PBE+D3(BJ) predicts that trigonal In₉Ga₃Se₆TeS₅ [P31m] has a calculated electronic band gap of 0.58 eV.

WC predicts that trigonal Si₂CGe(112̄0) surface [P3m1] (t_film = 3.4 Å) has a calculated electronic band gap of 0.00 eV.

PBE0@PBE predicts that a nanosheet of tetragonal PbO (N = 3 layers) has a calculated electronic band gap of 3.19 eV. Experiment gives bulk PbO (litharge (α, tetragonal), P4/nmm) a band gap of 1.9 eV.

GGA-PBEsol predicts that beta-Ge3N4 [P63/m] has a calculated electronic band gap of 2.13 eV.

BLYP predicts that MgZnSi2N4 [Pc] has a calculated electronic band gap of 3.39 eV.

HSE06@PBE predicts that trigonal Cd₃SeTe₂(112̄0) surface [P3m1] (t_film = 4.6 Å) has a calculated electronic band gap of 2.59 eV.

GGA-PBE gives a (101̄0) slab of breithauptite (NiSb) [P6₃/mmc] (t_film = 10.3 Å) a calculated electronic band gap of 0.00 eV.

vdW-DF-cx gives the (101) surface of MoNi [P4/mmm] (12.8 Å film) a calculated electronic band gap of 0.00 eV.

HSE06@PBE predicts that tetragonal WO3 [P4/ncc] has a calculated electronic band gap of 2.62 eV. When WO3 (phase not stated) is measured, the band gap is 2.8 eV (indirect, approximate).

HSE06@PBE gives trigonal Mg₄H₂O₅ [P3̄m1] a calculated electronic band gap of 6.24 eV.

LDA gives the (010) surface of ScAlN2 [Pmmn] (4.4 Å film) a calculated electronic band gap of 1.41 eV.

GGA-PBEsol gives the (001) surface of Mo [Im-3m] (7.9 Å film) a calculated electronic band gap of 0.00 eV. Experimentally, bulk Mo (Im-3m) has a band gap of 0 eV (a metal, no gap).

HSE06 predicts that low-cristobalite AlPO₄ has a calculated electronic band gap of 7.38 eV. In experiments on AlPO4 (phase not stated), the optical gap is 8.1 eV.

vdW-DF-cx predicts that a sheet of NbSe2 [P63/mmc] (1 layer) has a calculated electronic band gap of 0.00 eV. In experiments on bulk NbSe2 (P63/mmc), the band gap is 0 eV (a metal, no gap).

LDA gives a (010) film of Fe3Co (about 8 Å thick ({110} on the underlying cubic axes)) a calculated electronic band gap of 0.00 eV.

r2SCAN+rVV10 predicts that rhombohedral ScSbSTe₂ [R3m] has a calculated electronic band gap of 0.44 eV.

GGA-PBEsol gives AlAs [Pa-3] a calculated electronic band gap of 0.34 eV. When AlAs (F-43m) is measured, the band gap is 2.15 eV (300 K).

RPBE predicts that monoclinic Hf₂ZrScSi₂Ge₂ [Pm] has a calculated electronic band gap of 0.00 eV.

HSE06@PBE predicts that Zn3STe2 [F222] has a calculated electronic band gap of 1.77 eV.

rVV10 gives marcasite-type RuSb2 [Pnnm] (remark: doubtful: the gap is so narrow that the bands may be crossed or inverted) a calculated electronic band gap of 0.03 eV. In experiments on RuSb2 (Pnnm), the band gap is 0.29 eV (orthorhombic marcasite-type, single crystal, electrical resistivity).

LDA gives tetragonal GeSc₂Te₂S₂ [I4̄m2] (remark: doubtful: the gap is so narrow that the bands may be crossed or inverted) a calculated electronic band gap of 0.03 eV.

GGA-PBEsol predicts that monoclinic KO₃Cl(010) surface [P2₁/m] (t_film = 8.4 Å) has a calculated electronic band gap of 5.04 eV. In the lab, bulk KO3Cl (P21/m) shows a band gap of 8.0 eV (reflection and photoemission yield spectra).

HSE06@PBE predicts that tetragonal ordered AgI₀.₅Br₀.₅ [P4/nmm] has a calculated electronic band gap of 1.84 eV.

GGA-PBEsol predicts that Ge2Si [C2/c] has a calculated electronic band gap of 0.40 eV.